Computed values

HSE06+D3(BJ) gives cubic BAs (+3% equibiaxial strain in (001)) a calculated band gap of 1.21 eV. In the lab, unstrained BAs (F-43m) shows a band gap of 1.8 eV (approximate value). PBE+D3(BJ) predicts that In2AsN (space group P-4m2) has a calculated band gap of 0.00 eV. GW (G0W0@PBE) predicts that CuAu-ordered Ga₂PAs (space group No. 115) (+2.25% biaxial strain in (001), no Poisson relaxation) has a calculated band gap of 1.42 eV. Experiment gives unstrained GaP0.5As0.5 (alloy, F-43m) a band gap of 2.05 eV. r2SCAN+D3(BJ) predicts that c-BN (4 GPa) has a calculated band gap of 5.03 eV. In the lab, BN (cubic, F-43m) at ambient pressure shows a band gap of 6.0 eV (uncertainty 0.5 eV, X-ray emission spectra). revPBE predicts that ZrTi2TaN4 (space group P4mm) has a calculated band gap of 0.00 eV. GW (G0W0@PBE) gives 2H-SiC a calculated band gap of 3.13 eV. As measured, it has a band gap of 3.33 eV (2H, indirect). WC gives Cs2NaBiCl6 (space group Fm-3m) a calculated band gap of 3.62 eV. Measurements on Cs2NaBiCl6 (Fm-3m) find an optical gap of 3.1 eV (powder, diffuse reflectance). WC gives B1 SrSe (-1.5% equibiaxial strain in (001)) a calculated band gap of 1.95 eV. In experiments on unstrained SrSe (NaCl type, Fm-3m), the band gap is 3.81 eV (single crystal, 2 K, indirect, X conduction band to Gamma valence band). LDA gives antifluorite Na₂S (space group No. 225) (+2% equibiaxial strain in (001)) a calculated band gap of 2.41 eV. GW (G0W0@PBE) predicts that cubic FeVSb (8 GPa) has a calculated band gap of 0.49 eV. LAK gives ZrTi3O8 (space group C222) a calculated band gap of 2.83 eV. HSE06@PBE gives Cd₂SrP₂ (space group No. 164) a calculated band gap of 1.57 eV. Experimentally, it has a band gap of 1.29 eV (a direct gap, at 298 K, by photoluminescence, on a powder). optB88-vdW gives Ru₄YLaSi₄ (space group No. 65) a calculated band gap of 0.00 eV. HSEsol predicts that Rh₂AlCu₃O₆ (space group No. 12) has a calculated band gap of 2.57 eV. HSEsol predicts that HgZnSTe (space group R3m) has a calculated band gap of 0.47 eV. HSE06@PBE gives Ga₂CdSe₄ (space group No. 82) (constrained to the CdGa₂S₄ lattice) a calculated band gap of 2.43 eV. Experimentally, unstrained Ga2CdSe4 (defect chalcopyrite, I-4) has a band gap of 2.43 eV (298 K).